Computed values

Task: estimate the PET-OMat-S (machine-learned potential) result for ordered In0.2Ga0.8As0.2Sb0.8 (R3m, no. 160) (-1% biaxial strain in the (0001) plane).
Answer: strain energy per atom 1.756 meV atom⁻¹ and direction-averaged in-plane stress σ_ip (positive for tension) -0.959 GPa

Q: What does r²SCAN give for cubic Laves phase HfW2?
A: The ΔE_f is -0.17 eV/atom.

Q: What does PET-MAD-S 1.6 (machine-learned potential) give for cubic Laves phase Al2Lu (Fd-3m, no. 227) (+1.5% biaxial strain in the (001) plane, other dimensions held)?
A: The strain energy per atom is 5.240 meV atom⁻¹ and the direction-averaged in-plane stress σ_ip (positive for tension) is 2.876 GPa.

Q: What does r²SCAN give for Fe11O16Zn (P-4m2, no. 115)?
A: The magnetic moment per atom is 1.86 Bohr magnetons per atom.
In the lab, Zn0.25Fe2.75O4 (alloy, Fd-3m) shows a saturation moment per atom of 0.6462 μB (nanostructure, 5 K, magnetometry).

Task: estimate the r²SCAN result for CsGeI3 (R3m).
Answer: conduction-band effective mass 0.24 m₀

Task: estimate the optB88-vdW result for ordered CsBaCl1.5Br1.5 (Pmm2, no. 25) (remark: doubtful: it includes the strain energy of another functional's geometry).
Answer: ΔE_f -2.43 eV/atom

Task: estimate the MACE-MPA-0 (machine-learned potential) result for AgCuMn2Sb2 (P-4m2, no. 115) (+1.5% biaxial strain in the (001) plane).
Answer: volume 19.0 Å3/atom

Q: What does MACE-MPA-0 (machine-learned potential) give for ordered AgIn0.5Al1.5 (Fmm2, no. 42)?
A: The volume is 19.2 Å3/atom.

Task: estimate the PBE result for ordered Cd0.25Mg0.25Zn0.5Se (P-42m, no. 111) (+0.8% biaxial strain in the (110) plane).
Answer: hole effective mass (harmonic mean over directions) 0.273 m₀, strain energy per atom 0.819 meV atom⁻¹ and direction-averaged in-plane stress σ_ip (positive for tension) 0.726 GPa

Task: estimate the PBE+D3(BJ) result for TlSbO2 (P4mm) (-2.25% biaxial strain in the (001) plane).
Answer: unit-cell parameter a 3.715 Å, lattice parameter c 5.306 Å, ρ_calc 8.120 g cm⁻³, average nearest-neighbor distance 2.194 Å, smallest first-neighbour distance of thallium 2.522 Å and longest Tl bond length in the first coordination shell 2.522 Å

Q: What does PBEsol give for CuFeO6Sr2 (Fm-3m, no. 225) (+2.4% uniaxial strain along [111], other dimensions held)?
A: The DOS within ~0.2 eV of E_F is 0.460 states/eV per atom, the DOS spin polarization near E_F is -38.86 %, the max. atomic spin moment m_s is 2.327 μB and the strain energy per atom is 4.649 meV atom⁻¹.

Q: What does HSE06@PBE give for a sheet of WS2?
A: The ionization energy is 5.91 eV.

Q: What does HSE06@PBE give for Ca2IP (R-3m, no. 166)?
A: The theoretical lowest direct bandgap is 2.918 eV.

Q: What does MACE-MPA-0 (machine-learned potential) give for Pb2SSe2Sn (Immm, no. 71)?
A: The ΔE_f is -0.51 eV/atom.

Q: What does LDA give for ordered Ga0.5Al0.5P0.75As0.25 (Amm2, no. 38) (+2.4% uniaxial strain along [010], other dimensions held)?
A: The theoretical lowest direct bandgap is 1.289 eV.

Task: estimate the PET-MAD-S 1.6 (machine-learned potential) result for cubic La2O3 (Ia-3, no. 206) (+0.8% biaxial strain in the (111) plane).
Answer: strain energy per atom 1.183 meV atom⁻¹ and direction-averaged in-plane stress σ_ip (positive for tension) 1.315 GPa

Task: estimate the SevenNet-l3i5 (machine-learned potential) result for TiNbGe2 (R-3m) (remark: without LO-TO splitting).
Answer: highest Γ-point phonon frequency 265 cm⁻¹

Q: What does PBE give for ordered Hf0.5Zr0.5GeO4 (Pmmm, no. 47) (on the lattice of HfZrTi2O8)?
A: The average nearest-neighbor distance is 2.009 Å and the average distance from the Ge site to its 6 nearest neighbors is 2.013 Å.

Q: What does PBE give for AlPt3SnZn3 (Amm2, no. 38)?
A: The ΔE_f is -0.40 eV/atom.

Task: estimate the PBE result for AlAg (R-3m) (on the lattice of AlCu).
Answer: theoretical band gap 0.00 eV

Task: estimate the r²SCAN result for cubic O3SnSr.
Answer: VRH Poisson's ratio 0.250, longitudinal sound speed in the polycrystalline material 6.988 km s⁻¹, transverse wave speed c_T in a polycrystalline solid 4.036 km s⁻¹ and θ_D from elastic constants 561.3 K

Q: What does Stillinger-Weber (force field) give for CdZnS2 (R3m) (-3% biaxial strain in the (0001) plane, other dimensions held)?
A: The strain energy per atom is 23.37 meV atom⁻¹ and the direction-averaged in-plane stress σ_ip (positive for tension) is -5.640 GPa.

Q: What does PBEsol give for ordered W0.375Mo0.625 (C2, no. 5) (-2.4% biaxial strain in the (001) plane)?
A: The volume is 15.0 Å3/atom.

Task: estimate the PBEsol result for AuZn3 (Pm-3m, no. 221).
Answer: ρ_calc 11.19 g cm⁻³, average nearest-neighbor distance 2.742 Å, unit-cell parameter a 3.878 Å and average distance from the Zn site to its 12 nearest neighbors 2.742 Å

Task: estimate the PBE result for MnTe3Zn2 (Cm, no. 8) (+0.8% uniaxial strain along [100]).
Answer: longest Te bond length in the first coordination shell 2.723 Å and avg. transverse strain ε_T -0.231 %

Q: What does PBE+D3(BJ) give for ordered In0.5Ga0.5S0.5Se0.5 (P-6m2, no. 187)?
A: The conduction-band effective mass is 0.13 m₀.

Task: estimate the PBE result for ordered SnS0.5Se0.5 (R-3m, no. 166) (remark: without LO-TO splitting).
Answer: highest Γ-point phonon frequency 175 cm⁻¹

Task: estimate the CHGNet 0.3.0 (machine-learned potential) result for wurtzite AlAs (P6_3mc, no. 186) (+1.5% uniaxial strain along [1-100], other dimensions held).
Answer: lowest Γ-point phonon frequency excluding acoustic modes (imaginary reported as negative) 65.61 cm⁻¹

Task: estimate the revPBE result for Zr4Co7Ge6 (Im-3m) (+1% uniaxial strain along [001]).
Answer: volume 14.7 Å3/atom

Task: estimate the PET-OMat-S (machine-learned potential) result for O14P4TiV (P1, no. 1) (+1% biaxial strain in the (001) plane).
Answer: volume 13.6 Å3/atom

Task: estimate the PBE result for AuCuNa4P2 (C2/m, no. 12) (remark: doubtful).
Answer: conduction-band effective mass 0.23 m₀

Task: estimate the PBE result for ordered Mg0.75Zn0.25F2 (C2/m, no. 12).
Answer: volume 11.6 Å3/atom